First-principles data

Ba₂CdTeO₆ (space group Fm3̄m), neutral vacancy on the O sublattice, 30-atom cell by PBE0 (remark: doubtful) => calculated widest gap near the Fermi level 1.214 eV [measured: undoped Ba2CdTeO6 (I4/m): band gap = 3.3 eV (powder, diffuse reflectance)]
HgZn3S3Se (space group R3m), neutral Hg-on-S antisite (site 3 of 3), 32-atom cell, from the pure elements by DFT-PBEsol => defect formation energy 2.74 eV
Zr₄RuPd (space group P4/mmm), neutral vacancy on the Pd sublattice, 24-atom cell by DFT (LDA) => density of states within about 0.4 eV of the Fermi level 0.919 states/eV per atom
In3GeO6 (space group Cmc21), neutral O vacancy (site 1 of 4), 40-atom cell by DFT-r2SCAN => largest shift of a host atom 0.625 Å
Hf₄S₂Se₅Te (space group Pm) by DFT-r2SCAN => calculated gap between filled and empty levels 0.123 eV
KAuSe₂ (space group P4/mbm), neutral vacancy on the Au sublattice, 32-atom cell, from the pure elements by DFT (LDA) (remark: doubtful: it includes the strain energy of another functional's geometry) => defect formation energy 1.64 eV
Sc₂IrAg (space group P4/mmm), Co dopant on an Ir site, 1 in 8 by DFT-PBEsol => density of states within about 0.4 eV of the Fermi level 0.646 states/eV per atom
Sn₃Ge₃Si₄ (space group Cm), neutral Ge self-interstitial, 30-atom cell, from the pure elements by DFT-PBEsol => defect formation energy 2.68 eV
RbSnInCl₆(112̄0) surface (space group P312), 14.1 Å film by r²SCAN+D3(BJ)+SOC (remark: doubtful: it includes the strain energy of another functional's geometry) => surface energy 0.13 J/m²
Cd₃S₂Te(010) surface (space group Fdd2), 6.4 Å film by Stillinger-Weber (force field) => surface energy 0.74 J/m²
In₂Ga₄PAs₅ (space group P3m1) by PBEsol+D3 => calculated gap between filled and empty levels 0.040 eV
FeCo₂Pt₃Ni₂(110) surface (space group P4mm), 9.4 Å film by DFT-r2SCAN => surface energy 2.19 J/m²
L12 TaRh3 (space group Pm-3m), (111) surface, 13.3 Å film by HISS => calculated band gap 0.00 eV
lanthanum disilicate (space group P1), N dopant on an O site (site 11 of 14), 1 in 28 by DFT-PBEsol (remark: doubtful: two programs disagree under PBEsol) => largest spin moment on one atom 0.543 μB
SrMgSn (space group Pnma) by mBEEF => energy of formation -0.60 eV per atom
PtNi3Si4 (space group P21/m), Sb substituting for Si (next to 6 Ni and 2 Si), 1 in 16 by mBEEF => density of states within about 0.4 eV of the Fermi level 0.303 states/eV per atom